DFT results

Q: What does PBEsol give for In4TeSeS2 (space group Fmm2)?
A: The atomic volume is 26.8 Å³/atom.

Task: estimate the PBE+D4 result for In2AlN3 (space group Cmc21).
Answer: atomic volume 13.7 Å³/atom

Q: What does r²SCAN give for PbSrTi2O6 (space group P4/mmm)?
A: The atomic volume is 12.1 Å³/atom.

Q: What does PBEsol give for PdNiGe2 (space group Pmn21) (biaxially strained by -1.2% in the (001) plane)?
A: The atomic volume is 14.4 Å³/atom.

Task: estimate the LDA result for Ge4S2SeTe (space group I-4m2) (at 8 GPa).
Answer: atomic volume 19.1 Å³/atom

Q: What does r²SCAN give for SrLuCuS3 (space group Cmcm) (biaxially strained by +1.5% in the (001) plane)?
A: The atomic volume is 21.6 Å³/atom.
Experimentally, unstrained SrLuCuS3 (Cmcm) has a volume of 21.15 Å³/atom (298 K, diffraction).

Q: What does LAK give for SnVGe2 (space group P-4m2)?
A: The atomic volume is 27.9 Å³/atom.

Task: estimate the MACE-MPA-0 (machine-learned potential) result for Ag2ZnSiSe4 (space group I-4).
Answer: atomic volume 24.9 Å³/atom

Q: What does PBEsol give for AuCu5I6 (space group P3m1) (biaxially strained by +2% in the (11-20) plane)?
A: The atomic volume is 28.1 Å³/atom.

Q: What does PET-MAD-S 1.6 (machine-learned potential) give for InAlAsSb (space group Pmm2) (biaxially strained by +0.5% in the (001) plane)?
A: The atomic volume is 28.8 Å³/atom.

Q: What does RPBE give for Cd6S5Se (space group Cm)?
A: The atomic volume is 27.9 Å³/atom.

Q: What does MACE-MPA-0 (machine-learned potential) give for HfWO4 (space group Pc)?
A: The atomic volume is 11.7 Å³/atom.

Q: What does PET-OMat-S (machine-learned potential) give for CdIn2Se4 (space group I-42m) (at 1.5 GPa)?
A: The atomic volume is 28.7 Å³/atom.

Task: estimate the PET-OMAD-S (machine-learned potential) result for NaNb4O5F (space group P4/mmm) (biaxially strained by +2% in the (001) plane).
Answer: atomic volume 13.2 Å³/atom

Task: estimate the PBEsol result for Re3MoO12 (space group P4/mmm).
Answer: atomic volume 13.4 Å³/atom

Task: estimate the PET-MAD-S 1.6 (machine-learned potential) result for MgCu2TiO4 (space group C2/m) (biaxially strained by +3% in the (100) plane).
Answer: atomic volume 11.9 Å³/atom

Q: What does PBE give for RuFeSi4 (space group R-3m)?
A: The atomic volume is 14.2 Å³/atom.

Task: estimate the MACE-MPA-0 (machine-learned potential) result for RuMo4 (space group I4/mmm) (at 3 GPa).
Answer: atomic volume 15.4 Å³/atom

Task: estimate the PBE+D3(BJ) result for Se (space group P3121) (biaxially strained by +3% in the (0001) plane).
Answer: atomic volume 25.5 Å³/atom
In the lab, unstrained Se (P3121) shows a volume of 27.26 Å³/atom (diffraction).

Q: What does PBE give for CaZn2 (space group P6/mmm) (biaxially strained by +1% in the (0001) plane)?
A: The atomic volume is 22.1 Å³/atom.

Task: estimate the PBEsol result for ZrTiO4 (space group P21/c).
Answer: atomic volume 11.5 Å³/atom

Task: estimate the PBE+U result for PrCrNbO6 (space group C2).
Answer: atomic volume 13.1 Å³/atom

Task: estimate the r²SCAN result for Ni3SnPbS2 (space group R-3m).
Answer: atomic volume 17.0 Å³/atom

Task: estimate the MACE-MPA-0 (machine-learned potential) result for Pb2ZrSnO6 (space group Amm2).
Answer: atomic volume 14.8 Å³/atom

Q: What does PET-OMAD-S+D3(BJ) (machine-learned potential) give for BeCd4Se2Te3 (space group Cm) (ε_[001] = +2%, uniaxial)?
A: The atomic volume is 28.0 Å³/atom.

Task: estimate the PET-OMAD-S (machine-learned potential) result for AuInSn (space group Amm2) (ε_[001] = -1%, uniaxial).
Answer: atomic volume 24.0 Å³/atom

Task: estimate the PBE result for TiHfCN (space group Cm).
Answer: atomic volume 11.1 Å³/atom

Task: estimate the PET-MAD-S 1.6 (machine-learned potential) result for A15 Nb3Ir.
Answer: atomic volume 17.1 Å³/atom
In the lab, Nb3Ir (Pm-3n) shows a volume of 16.92 Å³/atom (diffraction).

Q: What does EAM (force field) give for WMoCo6 (space group P-6m2) (at 5 GPa)?
A: The atomic volume is 11.8 Å³/atom.

Q: What does r2SCAN+D3(BJ) give for Al3B5As8 (space group P3m1)?
A: The atomic volume is 16.8 Å³/atom.

Task: estimate the PBE result for TiRuV4W2O20 (space group Pm).
Answer: atomic volume 15.9 Å³/atom

Q: What does PBEsol give for delafossite AgAlO2 (space group R-3m) (ε_[0001] = -1.2%, uniaxial)?
A: The atomic volume is 10.9 Å³/atom.
Measurements on unstrained AgAlO2 (P63/mmc) find a volume of 11.09 Å³/atom (diffraction).